DFT results

| Formula | Symmetry | System | Method | Remark | Result | experiment |
|---|---|---|---|---|---|---|
| VZr₂HfN₄ | Pmm2 | - | PBEsol | - | density of states within about 0.2 eV of the Fermi energy 0.443 states/eV per atom; electron spin polarization in an energy window around EF 17.91 %; highest spin moment of any atom 1.061 μB | - |
| SrMnBi2 | I-4m2 | +1.5% uniaxial strain along [110] | B3LYP | - | highest spin moment of any atom 4.154 μB | SrMnBi2 (I4/mmm): ordered moment = 3.75 μB (for Mn, at 10 K, by neutron diffraction, on a single crystal) |
| SnNiRuSi | Pmn2₁ | +1.6% biaxial strain in the (100) plane | PBE | - | a 3.607 Å; b lattice parameter 6.376 Å; unit-cell edge length c 5.613 Å; crystal density 7.888 g/cc; average nearest-neighbour interatomic distance 2.416 Å; shortest bond length from Ru to its first coordination sphere 2.360 Å | - |
| Ga₃InTeSe₃ | P3m1 | +2.4% shear strain between [1-100] and [11-20] | MACE-MPA-0+D3(BJ) (machine-learned potential) | - | strain energy per atom 1.176 meV/atom; shearing stress 0.582 GPa | - |
| C15 ZrFe2 | Fd-3m | - | PBEsol | - | net spin moment 1.01 μB per atom | saturation moment per atom = 1.07 μB (C15) |
| Cd₃STe₂ | I4̄m2 | - | B3LYP | - | calculated lowest direct band-gap energy E_dir 1.566 eV | - |
| SnGe₃Si₂N₈ | Pm | +2.4% uniaxial strain along [100] | PBE+D3(BJ) | doubtful | harmonic mean of the directional hole effective masses 1.775 mₑ | - |
| CdTe | P6422 | +2% uniaxial strain along [0001] | PBEsol | - | avg. transverse strain εT -0.718 % | - |
| Nd2Zn3Tl3 | Pmmm | -0.8% biaxial strain in the (010) plane | PET-OMat-S (machine-learned potential) | - | average volume per atom 24.4 Å3/atom | - |
| Cd₂SrSb₂ | P3̄m1 | - | AM05 | - | E_form -0.49 eV per atom | - |
| Au₃RbO₂ | P3̄m1 | - | PBE | - | elastic stiffness c44 0.93 GPa | - |
| MnCo2Ge | Fm-3m | - | RPBE | - | density of states within about 0.2 eV of the Fermi energy 0.349 states/eV per atom; average Fermi velocity 4.800 10⁵ m/s; electron spin polarization in an energy window around EF 93.75 %; highest spin moment of any atom 3.018 μB | ordered moment = 3.61 μB (for Mn, spin moment, neutron scattering) |
| ZnCd₂Mg₃Se₆ | P1 | P1 order with 60% unlike pairs | SevenNet-0+D3(BJ) (machine-learned potential) | - | arithmetic mean of the Voigt and Reuss shear moduli 15.03 GPa; Young's modulus (Voigt–Reuss–Hill average) 41.00 GPa; highest zone-center phonon frequency of the computed cell 287.4 cm^-1; total energy with respect to the Cm configuration with 40% unlike-atom pairs -4.333 meV/atom; ν (Hill average) 0.364; longitudinal sound speed in the polycrystalline material 3.996 km/s | - |
| TiNbPb₂O₆ | P4/mmm | - | PBE | - | average volume per atom 13.1 Å3/atom | - |
| Ti3CoSi8 | Pm-3m | - | PET-OMat-S (machine-learned potential) | - | average volume per atom 16.4 Å3/atom | - |
| PdCo₃ | P6̄m2 | - | r2SCAN | - | net spin moment 1.45 μB per atom | - |
| LiOH | P4/nmm | +1.5% uniaxial strain along [100] | PBE+D3(BJ) | - | strain energy per atom 0.305 meV/atom; tension-positive uniaxial stress 1.021 GPa | - |
| metallic silver | - | at 6 GPa | LDA | - | density of states within about 0.2 eV of the Fermi energy 0.249 states/eV per atom; average Fermi velocity 14.57 10⁵ m/s | - |
| AlYS₃ | R32 | - | HSE06@PBE | - | calculated Eg 2.82 eV | - |
| C5Si | P3m1 | -0.75% biaxial strain in the (0001) plane | PET-OMat-S (machine-learned potential) | - | strain energy per atom 1.813 meV/atom; average in-plane stress (tensile positive) -5.354 GPa | - |
| CaAl2HfO6 | Imm2 | +2.4% uniaxial strain along [100] | WC | - | harmonic mean of the directional hole effective masses 1.277 mₑ | - |
| Ni₂Ag₂O₃ | P2₁2₁2₁ | - | r2SCAN | - | net spin moment 0.00 μB per atom | - |
| WCdPb₂O₆ | Imm2 | - | HSE06@PBE | - | calculated Eg 4.47 eV | - |
| Bi₂NiCoCa | I4̄m2 | - | PBEsol | - | density of states within about 0.2 eV of the Fermi energy 0.893 states/eV per atom; electron spin polarization in an energy window around EF -39.93 %; highest spin moment of any atom 0.768 μB | - |
| HCoSe₂ | Cmcm | at 10 GPa | PBEsol | - | average volume per atom 14.6 Å3/atom | - |
| ZnHg₂CdTe₄ | Pmm2 | +1.2% uniaxial strain along [001] | r2SCAN | - | average volume per atom 33.7 Å3/atom | - |
| Al2CS | R3m | -2.4% biaxial strain in the (0001) plane | HSE06@PBE | - | calculated lowest direct band-gap energy E_dir 2.679 eV | - |
| Li₂Na₂AsBr | R3m | - | PET-MAD-S 1.6 (machine-learned potential) | - | average volume per atom 25.4 Å3/atom | - |
| nickel monoaluminide | Amm2 | started as Pm | r2SCAN | doubtful: it includes the strain energy of another functional's geometry | E_form -0.46 eV per atom | NiAl (Pm-3m): formation enthalpy = -118.4 kJ/mol |
| SnC₃ | Imm2 | - | r²SCAN+rVV10 | - | density of states within about 0.2 eV of the Fermi energy 0.205 states/eV per atom | - |
| Bi₆SrBa | P4/mmm | -3% uniaxial strain along [100], other dimensions held | PET-OMAD-S (machine-learned potential) | - | strain energy per atom 6.009 meV/atom; tension-positive uniaxial stress -2.092 GPa | - |
| Sn₂BrI₃ | P3m1 | - | PBE+D3(BJ) | - | electron band mass 0.39 mₑ | - |